Simulation summary

crystal, symmetry, system, theory, remark, result, observed
La3In, "P6_3/mmc, No. 194", -, vdW-DF, -, density of states N(E) averaged over approximately E_F ± 0.2 eV 1.586 states/eV per atom, -
Li6MgF8, "Fm-3m, No. 225", ε_biax = +1% in the (110) plane, PBEsol+D3, -, conduction-band effective mass 0.72 mₑ, -
V2O3, "R-3m, No. 166", under 4 GPa pressure, PBE, -, cell volume per atom 16.6 Å^3/atom, V2O3 (R-3c) at ambient pressure: volume 9.91 Å³/atom (diffraction)
IrMn, "P4/mmm, No. 123", ε_biax = -2.4% in the (001) plane, PBEsol, -, magnetic moment per atom 0.00 Bohr magnetons per atom, -
CaCuAlSb2, "P3m1, No. 156", ε_biax = -0.75% in the (0001) plane, SevenNet-0 (machine-learned potential), -, strain energy 0.791 meV per atom; direction-averaged in-plane stress σ_ip (positive for tension) -0.654 GPa, -
Ag2CuAl, "Pmm2, No. 25", -, PBE, -, formation enthalpy -0.05 eV per atom, -
Ti4VCrC4, "C2/m, No. 12", -, SevenNet-0 (machine-learned potential), without LO-TO splitting, highest phonon wavenumber at q = 0 (without LO–TO splitting) 672 1/cm, -
HInO2, Pmn21, "-3.6% biaxial strain in the (001) plane, other dimensions held", r2SCAN+D4, doubtful, hole eff. mass (directional harmonic avg.) 1.424 mₑ, -
ordered Sn0.5Si0.125Ge0.375, "Pm, No. 6", -, SCAN, doubtful: it includes the strain energy of another functional's geometry, formation enthalpy 0.13 eV per atom, -
ZrMoCo4, F-43m, -, PBEsol, -, cell volume per atom 12.4 Å^3/atom, -
HfSnC2, "P3m1, No. 156", -, PBE, -, cell volume per atom 16.2 Å^3/atom, -
ordered InSe0.5S0.5, "Pmn2_1, No. 31", -, mBJ, -, calculated minimum direct band gap 2.114 eV, -
HfTaNbN3, "Imm2, No. 44", under 8 GPa pressure, PBEsol, -, cell volume per atom 10.5 Å^3/atom, -
ordered GaTe0.5Se0.5, "R3m, No. 160", under 1 GPa pressure, PBE+D3(BJ), -, cell volume per atom 26.3 Å^3/atom, -
La2ScAlO6, P-6m2, -, PBE, -, cell volume per atom 14.5 Å^3/atom, -
GaAlAsBi, I212121, -, PET-OMAD-S (machine-learned potential), -, softest optical mode frequency at q = 0 (negative if unstable) 43.41 1/cm, -
ordered Sr0.5Ca0.5TiO3, "P4/mmm, No. 123", -, PBEsol, -, lattice parameter along the a axis 3.874 Å; c lattice constant 7.745 Å; mass density 4.562 g cm⁻³; mean distance to the closest neighbouring atom 2.090 Å, -
Ga2AlPAs2, "P3m1, No. 156", "+2.4% uniaxial deformation along [0001], cell otherwise fixed", PBE, -, softest optical mode frequency at q = 0 (negative if unstable) 62.10 1/cm, -
BiIn3Se2Te4, "Imm2, No. 44", -, r²SCAN, -, mass density 6.875 g cm⁻³; mean distance to the closest neighbouring atom 3.017 Å; lattice parameter along the a axis 4.394 Å; unit cell dimension b 6.178 Å; c lattice constant 21.74 Å; average distance from the In site to its 6 nearest neighbors 3.084 Å, -
Ba3AsPO8, "R3m, No. 160", "+4.5% uniaxial deformation along [0001], cell otherwise fixed", PBEsol+D3, -, calculated bandgap energy 4.09 eV, -
CdZn3O2Te2, P-4m2, -, PBE, doubtful, density of states N(E) averaged over approximately E_F ± 0.2 eV 0.045 states/eV per atom, -
c-In2O3, -, ε_biax = -3% in the (001) plane, HSE06@PBE, -, calculated minimum direct band gap 2.608 eV, "unstrained In2O3 (Ia-3): band gap 2.95 eV (ceramic, diffuse reflectance)"
Zr2AlC MAX phase, P63/mmc, -0.5% uniaxial strain along [0001], WC, -, density of states N(E) averaged over approximately E_F ± 0.2 eV 0.346 states/eV per atom, -
Zr3GeO8, I-42m, -2% uniaxial strain along [110], PBE, -, cell volume per atom 11.1 Å^3/atom, unstrained Zr3GeO8 (I-42m): volume 10.91 Å³/atom (diffraction)